Simulation summary

monoclinic SnSi$_{3}$C$_{2}$Ge$_{2}$ (Cm, no. 8) | PET-OMat-S (machine-learned potential) | Voigt–Reuss–Hill shear modulus: 68.66 GPa | Hill-averaged Young's modulus: 168.8 GPa | VRH Poisson's ratio: 0.229 | empirically estimated Vickers hardness: 10.37 GPa | longitudinal wave speed c$_{L}$ in a polycrystal: 6.508 km s⁻¹ | polycrystalline transverse sound velocity: 3.856 km s⁻¹
SnGeO4 (Cmmm) | MACE-MPA-0 (machine-learned potential) | mean atomic volume: 11.1 Å³/atom
orthorhombic Ta$_{2}$NbVSi$_{2}$ (Amm2, no. 38), at 6 GPa | LDA | theoretical energy gap: 0.00 eV
cubic Cd$_{3}$ZnO$_{4}$ (P-43m, no. 215), biaxial ε$_{∥}$ = -1%, (001) plane | PBE | total energy per atom referenced to zero strain: 0.580 meV per atom | mean in-plane stress (negative in compression): -0.580 GPa
Ba2SnPbO6 (Fm-3m) | PET-MAD-S 1.6+D3(BJ) (machine-learned potential) | wavenumber of the lowest-lying optical phonon at the Brillouin zone centre (negative if imaginary): -91.51 1/cm
rhombohedral caesium lead fluoride | PBEsol | formation enthalpy: -2.53 eV/atom
hexagonal WSi2 (P6222), +1.5% biaxial strain in the (10-10) plane | PET-OMAD-S (machine-learned potential) | mean atomic volume: 13.6 Å³/atom [experiment: unstrained WSi2 (I4/mmm): volume 13.48 Å³/atom (diffraction)]
monoclinic Ga$_{2}$AlInP$_{4}$ (Cm, no. 8) | MACE-MPA-0 (machine-learned potential) | formation enthalpy: -0.40 eV/atom
tetragonal PbGe$_{4}$S$_{5}$ (I4/mmm, no. 139) | PBEsol | formation enthalpy: -0.28 eV/atom
orthorhombic tantalum(V) oxide (Ta$_{2}$O$_{5}$) (Pmm2, no. 25), biaxial ε$_{∥}$ = +3%, (001) plane | PBEsol | mean atomic volume: 12.9 Å³/atom [experiment: unstrained Ta2O5 (Pmmm): volume 12.73 Å³/atom (diffraction)]
Hf$_{4}$SeS$_{3}$Te$_{4}$, two-dimensional (2D) nanosheet, in-plane ε$_{xx}$ = ε$_{yy}$ = -1% | MACE-MPA-0 (machine-learned potential) | total energy per atom referenced to zero strain: 1.624 meV per atom | mean in-plane 2D stress (positive = tensile): -0.618 N/m
Sn5CdO6 (Cm) | PBE (remark: doubtful: it includes the strain energy of another functional's geometry) | formation enthalpy: -1.01 eV/atom
KLaSn2O6 (P4/mmm) | PBEsol | elastic stiffness c33: 301.1 GPa | elastic stiffness c44: 76.67 GPa | VRH Poisson's ratio: 0.265 | longitudinal wave speed c$_{L}$ in a polycrystal: 6.572 km s⁻¹ | polycrystalline transverse sound velocity: 3.719 km s⁻¹ | Debye characteristic temperature from elastic data: 518.4 K
Zr2Fe3Ge (P63/mmc), +3% uniaxial strain along [0001] | AM05 | mean density of states in a window of roughly ±0.4 eV centred on E$_{F}$: 0.669 states/eV per atom | near-E$_{F}$ spin polarization: -5.54 % | largest local magnetic moment (spin contribution): 1.712 μB
tetragonal BiMn$_{2}$SrO$_{6}$ (I4mm, no. 107), -3.6% [100] uniaxial strain, lateral dimensions fixed | PBEsol | net magnetic moment μ: 0.70 μ_B/atom
Zr$_{4}$S$_{4}$Te$_{3}$Se, two-dimensional (2D) nanosheet | LDA | average nearest-neighbour interatomic distance: 2.611 Å | geometric thickness (center to center of the outermost atoms): 3.248 Å | lattice constant a: 7.395 Å | average distance from the Zr site to its 6 nearest neighbors: 2.667 Å
cubic TiPbS$_{3}$ (Pm-3m, no. 221), at 6 GPa | revPBE | mean atomic volume: 20.9 Å³/atom
trigonal Al$_{2}$InAs$_{2}$P (P3m1, no. 156) | PBEsol | orientationally averaged effective hole mass (harmonic average): 0.214 m_0 | Voigt–Reuss–Hill shear modulus: 36.52 GPa | Hill-averaged Young's modulus: 93.38 GPa | elastic stiffness c11: 126.3 GPa | elastic stiffness c12: 46.29 GPa
rhombohedral WTiCP (R3m, no. 160) | RPBE | mean density of states in a window of roughly ±0.2 eV centred on E$_{F}$: 0.554 states/eV per atom | mean carrier speed at the Fermi energy: 3.727 10⁵ m/s
orthorhombic CuCaOSe (Pmmm, no. 47), at the lattice parameters of CaCuOS | PBE | mean carrier speed at the Fermi energy: 5.956 10⁵ m/s
trigonal Cr$_{2}$Si (P-3m1, no. 164) | PBE (remark: doubtful) | net magnetic moment μ: 0.63 μ_B/atom
FePd (R-3m) | LDA | net magnetic moment μ: 1.61 μ_B/atom [experiment: Fe0.5Pd0.5 (alloy, Fm-3m): saturation moment per atom 1.604 μB]
rhombohedral AlGa$_{4}$InP$_{6}$ (R3, no. 146), biaxial ε$_{∥}$ = -1%, (0001) plane | PBEsol | wavenumber of the lowest-lying optical phonon at the Brillouin zone centre (negative if imaginary): 67.95 1/cm | average electronic part of the relative permittivity: 10.14 | mean long-wavelength refractive index: 3.184
TiNbCu4 (Amm2), +1% biaxial strain in the (001) plane | r²SCAN | lattice constant a: 4.413 Å | lattice parameter b: 8.243 Å | unit-cell parameter c: 4.487 Å | ρ$_{calc}$: 8.037 g/cm3 | average nearest-neighbour interatomic distance: 2.566 Å | shortest Cu nearest-neighbour distance: 2.538 Å
tetragonal VHf$_{3}$O$_{8}$ (P-4m2, no. 115) | r²SCAN | largest local magnetic moment (spin contribution): 0.933 μB
tetragonal Ga$_{4}$Ca (I4/mmm, no. 139) | PBE | mean density of states in a window of roughly ±0.2 eV centred on E$_{F}$: 0.233 states/eV per atom | ħω_p (directional average): 4.769 eV | free-carrier plasma energy in the ab plane: 5.427 eV | intraband plasma frequency ω$_{p}$ (E ∥ c): 3.055 eV | directionally averaged resistivity–mean free path product: 21.49 10⁻¹⁶ Ω m² | ρ$_{0λ}$ within the basal plane: 17.20 10⁻¹⁶ Ω m²
tetragonal Sn$_{2}$RbCsCl$_{6}$ (P4/mmm, no. 123) | PET-OMAD-S+D3(BJ) (machine-learned potential) | Voigt–Reuss–Hill shear modulus: 10.58 GPa | Hill-averaged Young's modulus: 27.97 GPa | elastic stiffness c11: 64.11 GPa | elastic stiffness c12: 6.96 GPa | elastic stiffness c13: 7.34 GPa | elastic stiffness c33: 64.51 GPa
rhombohedral ZrFe$_{3}$Cs$_{2}$F$_{12}$ (R-3m, no. 166) | PET-OMat-S (machine-learned potential) | incompressibility: 31 GPa
ScAlO3 (R32) | rigid-ion Morse (force field) | mean atomic volume: 10.1 Å³/atom [experiment: ScAlO3 (Pnma): volume 9.30 Å³/atom (diffraction)]
alpha-cristobalite germanium oxide (P4$_{1}$2$_{1}$2, no. 92) | PBE | formation enthalpy: -1.43 eV/atom [experiment: GeO2 (phase not stated): formation enthalpy -580 kJ/mol (298 K)]
monoclinic TaNb$_{2}$VO$_{8}$ (P2/m, no. 10), [100] axis strained uniaxially by +2% | BLYP (remark: doubtful) | net magnetic moment μ: 0.19 μ_B/atom
YGaN2 (P-4m2) | r²SCAN+rVV10 | orientationally averaged effective hole mass (harmonic average): 1.438 m_0